With rSCAN, we obtain for calcium cadmium phosphide (CaCd2P2) (space group P-3m1) a calculated bandgap of 1.27 eV. Experiment gives it a band gap of 1.58 eV (powder, photoluminescence). With PBEsol0, we obtain for cubic Pb2MgWO6 (in the unit cell of Ba2MgWO6) a calculated bandgap of 4.50 eV. With HSE06@PBE, we obtain for La2O2Se (space group P-3m1) (uniaxially strained by +2.25% along [0001]) a calculated bandgap of 3.37 eV. Calculations on Ag (at a pressure of 20 GPa) with PBE+D3(BJ) yield a calculated bandgap of 0.00 eV. In the lab, Ag (Fm-3m) at ambient pressure shows a band gap of 0 eV (a metal, no gap). Calculations on yttrium gallium nitride (YGaN2) (space group P3m1) with GW (G0W0 from PBE) yield a calculated bandgap of 1.64 eV. With GW (G0W0 from PBEsol), we obtain for cubic perovskite KMgF3 (space group Pm-3m) (on the lattice of RbMgF3) a calculated bandgap of 11.01 eV. Calculations on the Ta-W-Ti-Ru compound TaWTiRu (space group F-43m) with r2SCAN yield a calculated bandgap of 0.00 eV. Calculations on indium aluminum nitride (In2AlN3) (space group P-3m1) (+3% shear deformation between [0001] and [11-20]) with TPSS yield a calculated bandgap of 1.12 eV. With PBEsol, we obtain for AlB2-type TaB2 (space group P6/mmm) (at a pressure of 9 GPa) a calculated bandgap of 0.00 eV. Measurements on TaB2 (P6/mmm) at ambient pressure find a band gap of 0 eV (metallic, no gap). With HSE06@PBE, we obtain for potassium sodium hydride (K3NaH4) (space group Pm-3m) a calculated bandgap of 3.23 eV. With r2SCAN, we obtain for HfZrCSi (space group P4/mmm) a calculated bandgap of 0.00 eV. Calculations on Si2N2O (space group Cmc21) (+2% uniaxial strain along [010]) with GLLB-SC yield a calculated bandgap of 7.97 eV. With B3LYP, we obtain for geikielite (MgTiO3) a calculated bandgap of 5.47 eV. Measurements on it find a band gap of 3.7 eV (geikielite). With HSE06@PBE, we obtain for LiNbO3-type LiTaO3 a calculated bandgap of 5.65 eV. In experiments on LiTaO3 (R3c), the band gap is 4.7 eV. Calculations on Heusler HfPd2Al with TPSS yield a calculated bandgap of 0.00 eV. In the lab, HfPd2Al (Fm-3m) shows a band gap of 0 eV (L2_1, a metal, no gap). Calculations on hexagonal diamond Si with PW91 yield a calculated bandgap of 0.67 eV. When Si (P63/mmc) is measured, the band gap is 1.2 eV (4-layer polytype, optical transmission). Calculations on SrBi2O6 (space group P-31m) (on the lattice of SrSb2O6) with HSE06@PBE yield a calculated bandgap of 3.54 eV. Measurements on unstrained SrBi2O6 (P-31m) find an optical gap of 2.0 eV (diffuse reflectance). With HSE06@PBE, we obtain for B2AsSb (space group R3m) (uniaxially strained by -0.75% along [0001]) a calculated bandgap of 1.28 eV. Calculations on gallium aluminum arsenide (GaAlAs2) (space group P3m1) (at a pressure of 8 GPa) with HSE06 yield a calculated bandgap of 1.88 eV. Calculations on Ca2PI (space group R-3m) with HSE06@PBE yield a calculated bandgap of 2.43 eV. Calculations on the Ti-Al-Ru compound TiAl2Ru3 (space group P4/mmm) with PBE yield a calculated bandgap of 0.00 eV. With TPSS, we obtain for scandium aluminum nitride (Sc2AlN3) (space group I4/mmm) a calculated bandgap of 0.26 eV. Calculations on L12 PdCu3 (space group Pm-3m) (+0.8% biaxial strain in the (001) plane) with WC yield a calculated bandgap of 0.00 eV. As measured, unstrained PdCu3 (Fm-3m) has a band gap of 0 eV (a metal, no gap). With LDA, we obtain for indium aluminum nitride (InAlN2) (space group R-3m) ((0001) plane strained biaxially by +2%) a calculated bandgap of 1.58 eV. Experiment gives Al0.5In0.5N (alloy, wurtzite, P63mc) an optical gap of 2.56 eV (film, sputtered on sapphire, degenerate n-type 10^20-10^21 cm-3, Burstein-Moss shifted).